## ordered KSbS0.5Se1.5 (space group P1, #1), at p = 2 GPa
PBEsol results
volume: 28.1 Å³ per atom

## POCl3 (space group Pmn21, #31), at p = 1.5 GPa
r2SCAN+D3(BJ) results
median energy of the optical transitions: 10.65 eV

## PdAuAg2Bi6 (space group P2, #3)
PBEsol results
volume: 25.6 Å³ per atom

## Hf8Ru3Pd (space group P4/mmm, #123)
BLYP results
density of states within about 0.4 eV of the Fermi level: 0.879 states/eV per atom

## In2Ga3As2Bi3 (space group Imm2)
r2SCAN results
density of states within about 0.2 eV of the Fermi level: 0.064 states/eV per atom

## Ti4Mo3 (space group Cm, #8)
HSE06 results
calculated band gap: 0.00 eV

## ZrGeO4 (space group I41/amd, #141)
rigid-ion Morse (force field) results
bulk modulus: 234 GPa
experimental value: ZrGeO4 (I41/a): bulk modulus 238 GPa

## Ca3CdO4 (space group R-3m, #166)
vdW-DF results
remark: doubtful: it includes the strain energy of another functional's geometry
formation energy: -2.76 eV per atom

## C6H2B2Cl2Se4 (space group P-1, #2), under biaxial strain of -3% in the (001) plane
LDA results
remark: doubtful
mean electron effective mass: 1.32 electron masses

## Ti5Ta4Ir (space group P4/mmm, #123)
MACE-MPA-0 (machine-learned potential) results
remark: without LO-TO splitting
highest zone-center phonon frequency: 271 cm⁻¹

## FePt6Ag (space group P4/mmm)
r2SCAN-L results
spin polarisation near the Fermi level: -9.00 %
largest spin moment on one atom: 3.262 μB

## Mo2RhNi (space group Pmmn, #59)
MACE-MPA-0 (machine-learned potential) results
lowest optical phonon at the zone centre (negative if imaginary): 81.27 cm⁻¹

## MgY2 (space group I4/mmm, #139), under biaxial strain of +0.75% in the (100) plane
HSE06 results
calculated band gap: 0.00 eV

## W2Co3Al (space group P4/mmm)
HSE06 results
remark: doubtful: it includes the strain energy of another functional's geometry
formation energy: 0.14 eV per atom

## SrCuS2 (space group P4/mmm)
SevenNet-0 (machine-learned potential) results
remark: without LO-TO splitting
highest zone-center phonon frequency: 236 cm⁻¹

## AuI (space group Cmcm, #63)
PBEsol+D3(BJ) results
remark: doubtful: it relaxed to a cell whose proportions differ from the given one's by over 8%
volume: 29.0 Å³ per atom
experimental value: AuI (P42/ncm): volume 32.48 Å³/atom (diffraction)